DFT results

PBEsol+SOC gives the (001) surface of Mg2CuAs2O8 in P-1 (6.2 Å film) (remark: doubtful: it includes the strain energy of another functional's geometry) an E_surf of 0.4 J m⁻².
GAM gives a slab model of the (100) surface of Pd2Zn5 (≈13 Å thick, Zn → Li substitution at the outermost Zn sites) a work function φ of 3.4 eV.
MGGAC gives hexagonal CNTaW in P-6m2 a calculated band gap of 0.0 eV.
PBEsol predicts that the rhombohedral ordered InTe0.4Se0.4S0.2 (11-20) surface in R3m (slab thickness = 8.3 Å) has a work function φ of 4.4 eV.
r²SCAN gives neutral interstitial selenium (Se_i) in rhombohedral As3SeTe4Y8 in R-3m (supercell of 32 atoms) a displacement d_max of the most displaced host atom of 0.490 Å.
HSE06 gives the cubic SrTl (110) surface in Pm-3m (slab thickness = 8.5 Å) a work function φ of 3.2 eV.
rVV10 gives TiSnSe4 in P-3m1 a density of states within about 0.4 eV of the Fermi energy of 0.354 states/eV per atom.
MGGAC predicts that the neutral iron vacancy (VFe) in tetragonal Be12Fe in I4/mmm (supercell of 52 atoms) has a density of states within about 0.4 eV of the Fermi energy of 0.161 states/eV per atom.
HSE06 predicts that orthorhombic CaF6Zr in Cmme has a calculated maximum bandgap in the neighbourhood of the Fermi energy of 8.646 eV and a calculated highest occupied to lowest unoccupied eigenvalue gap of 8.646 eV.
PBEsol+D3(BJ) predicts that Te substituting for Sb in In5NAs3Sb in R3m (1 in 4) has a density of states within about 0.4 eV of the Fermi energy of 0.105 states/eV per atom.
PBEsol gives the cubic CuMoTi2 (110) surface in Fm-3m (slab thickness = 6.5 Å) a work function φ of 4.4 eV.
DSH gives the neutral barium vacancy (VBa) in monoclinic BaCs2S4Th in P2/m (supercell of 32 atoms) a calculated highest occupied to lowest unoccupied eigenvalue gap of 0.000 eV, a net spin magnetization integrated over the cell of 2 μ_B and a largest single-site spin moment (m_max) of 0.383 μ_B.
PET-MAD-S 1.6 (machine-learned potential) gives cubic Ca4PoTe3 in Pm-3m a polycrystalline transverse sound velocity of 2.350 km s⁻¹ and an elastic-constant Debye temperature TD of 241.4 K.
r²SCAN gives Pb substituting for Sn in Ti3Sn in Pm-3m (1 in 8) a substitutional energy of 0.8 eV.
PBEsol gives monoclinic KO6Pb2Ru in P21/c a longitudinal wave velocity of the polycrystalline aggregate of 3.720 km s⁻¹, a polycrystalline transverse sound velocity of 1.952 km s⁻¹ and an elastic-constant Debye temperature TD of 265.1 K.
HSE06 gives chalcopyrite As2MgSi a calculated maximum bandgap in the neighbourhood of the Fermi energy of 1.805 eV and a calculated highest occupied to lowest unoccupied eigenvalue gap of 1.805 eV. In experiments on As2MgSi (I-42d), the band gap is 1.83 eV.